## MoW3S7Se (P3m1), +2% biaxial strain in the (0001) plane, other dimensions held
PBE+D3(BJ) results
average distance from each atom to its closest neighbor: 2.431 Å
shortest center-to-vertex distance in the W coordination polyhedron: 2.417 Å
d_max from W to its first coordination shell: 2.533 Å

## TiHfSrBaO6 (Pmmm), +2% biaxial strain in the (100) plane, other dimensions held
r2SCAN results
theoretical bandgap energy: 2.68 eV

## NbTaLi2O6 (Fm-3m), at 10 GPa
mBJ results
remark: doubtful
mh* (harmonic average over directions): 1.797 m0

## AgO4I (I-42m)
r2SCAN+rVV10 results
volume: 15.2 Å³/atom
measured: AgO4I (I41/a): volume 14.51 Å³/atom (diffraction)

## Pt3PdGe2Si2 (Pm)
PBEsol results
mass per unit volume: 12.00 g cm⁻³
average distance from each atom to its closest neighbor: 2.448 Å
a: 5.637 Å
b lattice parameter: 3.638 Å
unit-cell parameter c: 6.028 Å
conventional-cell β: 90.18 deg

## titanium(IV) sulfide (P-3m1), -2.4% uniaxial strain along [1-100]
GFN1-xTB (tight binding) results
remark: doubtful: it relaxed to a cell whose proportions differ from the given one's by over 8%
min. optical phonon freq. at Γ (imag. as negative): 230.2 cm^-1

## L12 SnPt3 (Pm-3m)
PBE results
remark: without LO-TO splitting
top zone-centre optical mode: 164 cm^-1

## In2YN3 (Immm)
PBE results
enthalpy of formation: -0.55 eV atom⁻¹

## Hf2SrBaO6 (P4/mmm)
LDA results
theoretical bandgap energy: 3.50 eV

## In2PAs (P-4m2)
MACE-MPA-0 (machine-learned potential) results
volume: 28.1 Å³/atom

## Ba2HfZrO6 (P4/mmm)
PBEsol results
min. optical phonon freq. at Γ (imag. as negative): 80.20 cm^-1
ε∞ (isotropic average): 4.830
static refractive index n(0) averaged over directions: 2.198
birefringence (ne − no): -0.001

## rock salt yttrium arsenide
AM05 results
volume: 23.9 Å³/atom
measured: volume 24.21 Å³/atom (diffraction)

## Ni3PdSi4 (Pm)
PET-OMat-S (machine-learned potential) results
remark: without LO-TO splitting
top zone-centre optical mode: 405 cm^-1

## GeSi2N4 (Pm), at 10 GPa
GFN1-xTB (tight binding) results
mh* (harmonic average over directions): 2.278 m0

## C14 Al2Hf (P63/mmc)
r2SCAN results
volume: 17.0 Å³/atom

## ZnMg2O3 (P-3m1), +2.4% biaxial strain in the (0001) plane, other dimensions held
PBE0@PBE results
theoretical bandgap energy: 5.27 eV